First-principles data

LuZn (No. 221), using the ZrZn cell parameters by DFT-r2SCAN => room-temperature resistivity 25 uOhm cm
Rb$_{2}$NaP (No. 194) by PET-OMAD-S (machine-learned potential) => mean atomic volume 33 Å^3/atom
Ba3V2O8 (R-3m), -0.5% biaxial strain in the (0001) plane by DFT-PBEsol (remark: without LO-TO splitting) => highest optical phonon frequency at Γ 860 1/cm
InGaB2N4 (I-42m) by DFT-PBEsol => mean atomic volume 9 Å^3/atom
Re4CoNiSn6 (Immm) by DFT-r2SCAN => crystallographic density D$_{x}$ 11.30 g/cc, mean nearest-neighbor separation 2.642 Å, lattice parameter along the a axis 5.300 Å, b-axis lattice constant 8.994 Å, lattice parameter c 9.706 Å, Co–neighbour distance averaged over the 10 closest atoms 2.720 Å
TlAgS (No. 129) by rVV10 => computed energy gap 0.4 eV
fcc copper, under +3.6% shear between [001] and [110] by SevenNet-0 (machine-learned potential) => E(ε) − E(0) 2.423 meV per atom, tangential stress 1.853 GPa
NaSr$_{2}$AcTe$_{3}$Se (No. 6) by DFT (LDA) => enthalpy of mixing ΔH$_{mix}$ from the P2/m end members NaSr$_{2}$AcTe$_{4}$ and NaSr$_{2}$AcSe$_{4}$ 3.266 meV per atom
rhombohedral bismuth by optB86b-vdW => mean atomic volume 36 Å^3/atom [measured: volume 35.38 Å³/atom (diffraction)]
LaY$_{3}$O$_{8}$ (No. 8) by DFT-r2SCAN => m$_{e}$* 0.64 m0
Cs$_{3}$RbAu$_{2}$Sb$_{2}$ (No. 6) by EV93 => average high-frequency dielectric constant 6.538, directionally averaged long-wavelength refractive index 2.557
CsKPdH$_{2}$ (No. 160), using the CsRbPdH$_{2}$ cell parameters by DFT-HSE06 => computed energy gap 2.6 eV
K$_{2}$MoF$_{5}$ (No. 123) by DFT-r2SCAN (remark: not the ground state; doubtful: two programs disagree under PBEsol) => formation energy -2.8 eV atom⁻¹
ZnNiGaAl (No. 99) by DFT-PBEsol => min. optical phonon freq. at Γ (imag. as negative) 126.1 1/cm
anti-ThCr2Si2-type Er$_{2}$BiO$_{2}$ (No. 139) by DFT-HSE06 => mean atomic volume 20 Å^3/atom
Mg$_{3}$PtPd$_{2}$ (No. 123) by DFT-r2SCAN => computed energy gap 0.0 eV